DFT (r2SCAN) gives alpha′-Ag3In a volume per atom of 18 Å³ per atom. Experimentally, it has a volume of 17.79 Å³/atom (diffraction). AM05 gives GeBi2Se2Te2 in I-4m2 (remark: doubtful: it includes the strain energy of another functional's geometry) a heat of formation of -0.1 eV atom⁻¹. PBE+D3(BJ) gives beta-GaSe in P63/mmc (+0.8% biaxial strain in the (0001) plane) a lowest optical-branch frequency at the BZ center (negative for an imaginary mode) of 19.36 cm^-1. DFT-PBE gives Bi2FeGaO6 in R3 a net magnetization of 0.5 Bohr magnetons per atom. DFT (r2SCAN) gives MgScGaSnN4 in Pm an average high-frequency dielectric constant of 5.757. PW91 predicts that B2 MgAu has a bulk modulus B of 99 GPa. HSE06@PBE gives Cd2SSe in P3m1 a calculated electronic band gap of 1.5 eV. MACE-MPA-0 (machine-learned potential) gives InSe in Pnnm (started as Pnnm) (remark: doubtful: it relaxed to a cell whose proportions differ from the given one's by over 8%) a volume per atom of 29 Å³ per atom. DFT (r2SCAN) predicts that Co2AgAu in P-6m2 (under uniaxial strain of +2.25% in the [1-100] direction, other dimensions fixed) has a net magnetization of 0.9 Bohr magnetons per atom. PBE0@PBE gives Hf8O13 in R-3 (-1.6% biaxial strain in the (10-10) plane) a calculated electronic band gap of 1.9 eV. B3LYP gives TiSi2O6 in C2/c a calculated lowest direct band-gap energy E_dir of 5.371 eV. MACE-MPA-0 (machine-learned potential) predicts that Cu3S2Se in P-6m2 has a lowest optical-branch frequency at the BZ center (negative for an imaginary mode) of -33.93 cm^-1. DFT (LDA) gives HfZrNbN3 in Imm2 (under uniaxial strain of +2% in the [100] direction, other dimensions fixed) a density of electronic states g(E) within roughly 0.2 eV on either side of the Fermi level of 0.317 states/eV per atom. DFT (LDA) predicts that a 2D form of BiSbTe3 has a CBM depth below vacuum of 4.6 eV. MS2 gives SbNbBi2Br2 in P-6m2 (remark: doubtful: it includes the strain energy of another functional's geometry) a heat of formation of 0.0 eV atom⁻¹. DFT-PBEsol gives LaRu3Si2 in P6/mmm (-2.4% biaxial strain in the (0001) plane) an energy relative to the unstrained structure of 14.62 meV per atom and an average in-plane stress (σxx + σyy)/2 (tensile > 0) of -5.475 GPa. DFT (LDA) gives CuGeSSe in Pm a density of electronic states g(E) within roughly 0.2 eV on either side of the Fermi level of 0.426 states/eV per atom. DFT (r2SCAN) gives Hf3N2O3 in Cmc21 a volumetric mass density of 9.169 g cm⁻³, a mean distance to the closest neighbouring atom of 2.052 Å, a unit-cell parameter a of 3.928 Å, a cell length b of 10.58 Å, a lattice parameter c of 10.66 Å and a ⟨d⟩ from the Hf site to its 6 NNs of 2.140 Å. GFN1-xTB (tight binding) predicts that Ga5AlP4As2 in Cm (biaxially strained by -4.5% in the (100) plane) has a volume per atom of 22 Å³ per atom. MACE-MPA-0 (machine-learned potential) gives hexagonal hafnium diboride (biaxially strained by +1.6% in the (0001) plane) (remark: without LO-TO splitting) a highest Γ-point phonon frequency of 685 cm^-1. DFT-PBEsol predicts that NaLiMn4S8 in F-43m (at 10 GPa) has a density of electronic states g(E) within roughly 0.4 eV on either side of the Fermi level of 0.432 states/eV per atom, a spin polarization ratio near the Fermi energy of -88.26 % and a max. atomic spin moment ms of 2.406 μB. DFT-PBE predicts that KAg3O2 in P-3m1 has a harmonic average of the effective mass of holes over crystal directions of 0.757 mₑ. DFT-PBEsol gives Mn3Ga in Pm-3n a density of electronic states g(E) within roughly 0.2 eV on either side of the Fermi level of 1.427 states/eV per atom, a spin polarization ratio near the Fermi energy of 31.77 % and a max. atomic spin moment ms of 0.292 μB. Measurements on Mn3Ga (D0_22, I4/mmm) find an ordered moment of 3.29 μB (for Mn, 2b site, total magnitude, tilted 21 deg from c-axis, neutron diffraction). PET-OMAD-S (machine-learned potential) gives RbLuSn2O6 in Amm2 (pressure: 1.5 GPa) a volume per atom of 13 Å³ per atom. DFT-PBE gives Ga2InN3 in Immm (on the lattice of Sc2InN3) a lowest optical-branch frequency at the BZ center (negative for an imaginary mode) of -293.8 cm^-1. DFT-PBE predicts that Sn5S4Se in C2/m has a volumetric mass density of 5.203 g cm⁻³, a mean distance to the closest neighbouring atom of 2.911 Å, a unit-cell parameter a of 13.80 Å, a cell length b of 4.167 Å, a lattice parameter c of 10.21 Å and a conventional-cell β of 119.5 deg. CHGNet 0.3.0 (machine-learned potential) predicts that Sc2AlIn3N6 in P1 (biaxially strained by +0.75% in the (010) plane) has an energy relative to the unstrained structure of 0.691 meV per atom and an average in-plane stress (σxx + σyy)/2 (tensile > 0) of 0.984 GPa. HSE06@PBE predicts that Ga8TeSe7 in P3m1 (+1% uniaxial strain along [11-20]) has a calculated electronic band gap of 1.1 eV. DFT (LDA) gives ordered InTa0.5Nb0.5O4 in I-4m2 a volume per atom of 12 Å³ per atom. DFT-PBEsol gives antifluorite Li2Te in Fm-3m (-4.5% uniaxial strain along [001], other dimensions held) an energy relative to the unstrained structure of 7.029 meV per atom and an axial stress under uniaxial loading (tensile positive) of -2.298 GPa. MS2 gives ordered Hf0.5Zr0.5N in P4/mmm (biaxially strained by +3% in the (001) plane) a volume per atom of 12 Å³ per atom. vdW-DF-cx predicts that Ca2ScTaO6 in P4/mmm has a volume per atom of 13 Å³ per atom.